Calculated properties

## ordered Sn0.5Ge0.5Se in Pmc21, #26, ultrathin sheet, 1 layer
LDA results
calculated smallest direct gap: 1.114 eV

## CdAg2 (110) surface in Immm, #71, 9.8 Å film
optB88-vdW results
density of states within about 0.2 eV of the Fermi energy: 0.343 states/eV per atom

## WCaBa2O6 in I4/m, #87
r²SCANh results
calculated energy gap: 4.14 eV
measured: optical gap = 3.6 eV (at room temperature, from the onset of optical absorption)

## Li2PNO6 in R32, #155, Pt dopant on a Li site, 7.14% Pt
PBE results
total magnetic moment per cell: 1 Bohr magnetons
largest atomic spin magnetic moment: 0.712 Bohr magnetons

## HfZrTi2Si8 in Cm
PBEsol results
density of states within about 0.4 eV of the Fermi energy: 0.271 states/eV per atom
mixing energy relative to ZrTiSi4 and HfTiSi4 in the Amm2 structure: 0.120 meV per atom

## ordered Ge0.5Si0.5O2 (010) surface in Pc, #7, 15.3 Å film
PBEsol results
average distance from each atom to its closest neighbor: 1.642 Å
film thickness measured between the outermost atomic centers: 13.23 Å
minimum interatomic distance: 1.536 Å

## SrF2 in I4/mmm, #139, Pb dopant on a Sr site, under -2.25% of biaxial strain in the (001) plane, 1 in 8
PBEsol results
substitutional energy: 4.86 eV

## ordered PbS0.8Se0.2 (010) surface in Immm, #71, 5.9 Å film
LDA results
ionization potential: 4.55 eV

## ZnTa2O6 in C2, (001) surface, 17.5 Å film
HSE06@PBE results
electron affinity χ: 1.72 eV

## ScHgGaO4 in R3m
PBE results
remark: doubtful
hole conductivity effective mass (directional harmonic mean): 1.595 mₑ

## AlFe2B2 MAB phase (100) surface, 8.7 Å film
PBEsol results
density of states within about 0.2 eV of the Fermi energy: 0.664 states/eV per atom
spin polarization around the Fermi energy: -10.04 %
largest atomic spin magnetic moment: 1.031 Bohr magnetons

## CdZnO2 in R3m, Mg substituting for Zn, 25% Mg
PBE results
a: 3.424 Å
unit cell dimension c: 17.23 Å
mean distance between the dopant and its 4 nearest neighbours: 2.029 Å
relative change in mean atomic volume: -0.206 %

## In4ScY7N12 in I4/mmm, #139
MACE-MPA-0+D3(BJ) (machine-learned potential) results
formation energy from the elements: -1.19 eV per atom

## rock-salt SnTe (001) surface in Fm-3m, #225, 15.7 Å film
LDA results
remark: doubtful: it includes the strain energy of another functional's geometry
specific surface energy: 0.32 J/m2

## TlI in Cmcm
r²SCAN+rVV10 results
calculated width of the largest electronic gap close to EF: 2.513 eV
calculated energy separation between the highest filled and lowest empty states: 2.513 eV
measured: band gap = 2.8 eV

## Zr4TeS3Se4, ultrathin sheet
PET-MAD-S 1.6 (machine-learned potential) results
formation energy from the elements: -1.59 eV per atom

## cubic BAs in F-43m, neutral As interstitial, 32-atom cell
PBE results
maximum atomic displacement in the host lattice: 1.107 Å

## 3C-SiC (110) surface, 9.2 Å film, hydrogen-capped
PBEsol results
ionization potential: 5.09 eV

## GaAl2InAs3Sb in Cm, #8
MACE-MPA-0 (machine-learned potential) results
isotropic aggregate VP: 4.539 km s⁻¹
aggregate shear-wave velocity VS: 2.421 km s⁻¹
Debye temperature derived from elastic moduli: 270.3 K

## Al2Ni in P-3m1, #164, neutral interstitial H, 27-atom cell, Ni-rich
PBEsol results
E_form: 0.11 eV

## NbTaAl2O8 in Cm, #8
r²SCAN+rVV10 results
electron effective mass m*: 2.67 mₑ

## Y2C2IBr, Se dopant on a Br site in a sheet, 1 in 4
rev-vdW-DF2 results
density of states within about 0.4 eV of the Fermi energy: 0.235 states/eV per atom

## Sn2Si3CGe4 in Cm, #8
PBE results
formation energy from the elements: 0.25 eV per atom

## alpha-AlLiO2 (11-20) surface, 5.6 Å film
PBEsol results
specific surface energy: 2.10 J/m2

## Zn3SnMg2S3Se3 (10-10) surface in P31m, #157, 12.1 Å film
LDA results
remark: doubtful: it includes the strain energy of another functional's geometry
specific surface energy: 0.38 J/m2

## alpha-PbF2 in Pnma, (010) surface, 5.8 Å film
PBE0@PBE results
electron affinity χ: 1.14 eV

## Al2CuTi3 (001) surface in P2/m, #10, 20.4 Å film
PBEsol results
work function φ: 4.22 eV

## BaAgAs in P63/mmc, (11-20) surface, 9.0 Å film
PBE0@PBE results
electron affinity χ: 2.50 eV

## AlZrC2 (110) surface in P4/mmm, #123, 4.6 Å film
LDA results
specific surface energy: 1.35 J/m2

## tetragonal Ni2BaAs2 (100) surface in I4/mmm, #139, 6.2 Å film
PET-OMat-S (machine-learned potential) results
specific surface energy: 0.64 J/m2

## L12 Pb3La (111) surface in Pm-3m, #221, 5.7 Å film
WC results
remark: doubtful: it includes the strain energy of another functional's geometry
specific surface energy: 0.64 J/m2

## VO2(B), (100) facet, 5.7 Å film
PBE results
magnetic moment per atom: 0.33 Bohr magnetons per atom